Computed values

Task: estimate the MS2 result for Sr2CoVO6 [Fm-3m] (remark: doubtful: it includes the strain energy of another functional's geometry).
Answer: formation energy from the elements -2.46 eV per atom

Task: estimate the DFT-HSE06 result for CuAuNiSn2 [P3m1] (on the lattice of CuAuAgSn2).
Answer: density of states N(E) averaged over approximately E_F ± 0.2 eV 0.315 states/eV per atom

Q: What does mBJ give for ordered CdS0.75Te0.125Se0.125 [Pm, monoclinic] (lattice fixed to that of Hg8S6TeSe)?
A: The direction-averaged hole mass m_h (harmonic mean) is 0.628 m_e.

Task: estimate the DFT-r2SCAN result for AlTi2ScO6 [R3, rhombohedral] (lattice fixed to that of ScTi2VO6).
Answer: mean NN distance 1.984 Å and mean bond length between the Al site and its 6 nearest neighbours 1.960 Å

Q: What does DFT-r2SCAN give for GeSe2 [I-42d, tetragonal] (+0.8% (001) biaxial strain)?
A: The CBM effective mass is 0.67 m_e.

Task: estimate the DFT-HSE06 result for IrHfLiGe [F-43m, cubic].
Answer: theoretical band gap 2.04 eV

Experimentally, TaS2 (P-3m1) has a = 3.35, c = 5.86 Å (α, CdI2 type) and a density of 7.1 g/cm³ (1s, pycnometry).
Task: estimate the r²SCAN+D3(BJ) result for 1T-TaS2 [P-3m1].
Answer: unit-cell parameter a 3.363 Å, cell length c 5.916 Å, mass density 7.022 g/cm³, mean NN distance 2.465 Å, shortest bond length from Ta to its first coordination sphere 2.465 Å and longest Ta bond length in the first coordination shell 2.465 Å

Task: estimate the r²SCAN+rVV10 result for MgPbSe2 [Amm2, orthorhombic].
Answer: theoretical minimum direct energy gap 1.271 eV

Task: estimate the MACE-MPA-0 (machine-learned potential) result for YAgCuCd [F-43m].
Answer: formation energy from the elements -0.24 eV per atom

Task: estimate the DFT-PBEsol result for Al4AgCo2Ir [C2, monoclinic].
Answer: mass density 8.432 g/cm³, mean NN distance 2.522 Å, unit-cell parameter a 7.199 Å, unit cell dimension b 12.64 Å, cell length c 7.199 Å and lattice angle β of the conventional cell 108.5 °

Task: estimate the DFT-r2SCAN result for RbPtO6I [P-31m].
Answer: mass density 5.301 g/cm³, mean NN distance 2.093 Å, unit-cell parameter a 5.417 Å and cell length c 12.41 Å

Task: estimate the DFT-PBEsol result for Os2PO5 [I41/amd, tetragonal] (uniaxial ε_[001] = -3%, ε_⊥ = 0).
Answer: theoretical band gap 0.00 eV

Q: What does CHGNet 0.3.0 (machine-learned potential) give for Mn6O [P-31m, trigonal] (under uniaxial strain of -0.75% in the [11-20] direction) (remark: doubtful: it relaxed to a cell whose proportions differ from the given one's by over 8%)?
A: The volume is 10.3 Å^3/atom.

Task: estimate the DFT-PBEsol result for LaSO [Cmce, orthorhombic].
Answer: theoretical minimum direct energy gap 1.938 eV

When Ba3Te2O9 (P63/mmc) is measured, the volume is 15.19 Å³/atom (diffraction).
Q: What does DFT-PBEsol give for Ba3Te2O9 [R-3m]?
A: The volume is 14.3 Å^3/atom.

Task: estimate the DFT-PBEsol result for MnInAsSe [R3m] (remark: not the ground state).
Answer: arithmetic mean of the Voigt and Reuss shear moduli 18.56 GPa, Young's modulus (Voigt–Reuss–Hill average) 49.90 GPa, elastic tensor component C11 88.67 GPa, elastic tensor component C12 43.90 GPa, elastic tensor component C13 34.75 GPa and elastic tensor component C33 79.66 GPa

Task: estimate the DFT-PBEsol result for AuNaS2 [C2/m, monoclinic] (lattice fixed to that of NaAuSe2).
Answer: mean NN distance 2.570 Å and mean bond length between the S site and its 2 nearest neighbours 2.409 Å

Q: What does MS1 give for RuLa3Mg [Pm-3m, cubic] (+1% equibiaxial strain in (001), other strain components zero)?
A: The theoretical band gap is 0.00 eV.

Task: estimate the DFT (LDA) result for Al3WMo2O12 [C2/m, monoclinic].
Answer: density of states N(E) averaged over approximately E_F ± 0.4 eV 0.162 states/eV per atom

Q: What does DFT-PBEsol give for NbTa2N3 [P-6, hexagonal] (-1.5% (0001) biaxial strain)?
A: The volume is 11.0 Å^3/atom.

Task: estimate the PET-MAD-S 1.6 (machine-learned potential) result for Zr3Pb2O8 [C2/m, monoclinic] (+1.5% equibiaxial strain in (010), other strain components zero).
Answer: E(ε) − E(0) 3.095 meV/atom and average in-plane stress (σ_xx + σ_yy)/2 (tensile > 0) 1.984 GPa

Q: What does HISS give for C12H8AgN5O3 [C2, monoclinic]?
A: The CBM effective mass is 2.19 m_e.

Q: What does PBEsol+DMFT give for Ni6Pd2Pt [C2/m, monoclinic]?
A: The largest local d moment surviving at long times in the paramagnet is 0.437 Bohr magnetons, the maximum equal-time d-shell moment is 1.050 Bohr magnetons and the mass enhancement factor is 2.346.

Task: estimate the evGW@r²SCAN result for Li2CdTe2 [P21/m].
Answer: theoretical minimum direct energy gap 1.866 eV

Task: estimate the PBEsol+SOC result for Pd2NpSi2 [I4/mmm, tetragonal] (+3.6% (110) biaxial strain) (remark: not the ground state).
Answer: density of states N(E) averaged over approximately E_F ± 0.2 eV 1.436 states/eV per atom, maximum spin magnetic moment on a single atom 3.153 Bohr magnetons and maximum absolute site-resolved orbital moment m_orb 3.117 Bohr magnetons

Q: What does DFT-r2SCAN give for ordered Sc4Pt2CuZn0.5Cd0.5 [P2/m, monoclinic]?
A: The volume is 18.0 Å^3/atom.

Q: What does SevenNet-l3i5+D3(BJ) (machine-learned potential) give for C26H8Cl2F14N2O4 [P-1, triclinic] (remark: without LO-TO splitting)?
A: The highest phonon wavenumber at q = 0 (without LO–TO splitting) is 3134 1/cm.

Task: estimate the DFT-HSE06 result for Al2W3Ni [C2] (at 8 GPa).
Answer: volume 14.1 Å^3/atom

Task: estimate the DFT-PBEsol result for LaB2C [R-3m, rhombohedral].
Answer: B_0 148 GPa

In the lab, unstrained WPbO4 (I41/a) shows a volume of 14.91 Å³/atom (1 K, diffraction).
Q: What does DFT-r2SCAN give for scheelite-type WPbO4 [I41/a, tetragonal] (under uniaxial strain of +0.5% in the [001] direction)?
A: The volume is 15.1 Å^3/atom.

Task: estimate the DFT-r2SCAN result for AuPt3As8 [R-3, rhombohedral].
Answer: density of states N(E) averaged over approximately E_F ± 0.4 eV 0.295 states/eV per atom

Task: estimate the SevenNet-0 (machine-learned potential) result for NbNiAs [P-62m].
Answer: lowest zone-center optical phonon frequency (negative if imaginary) 73.02 1/cm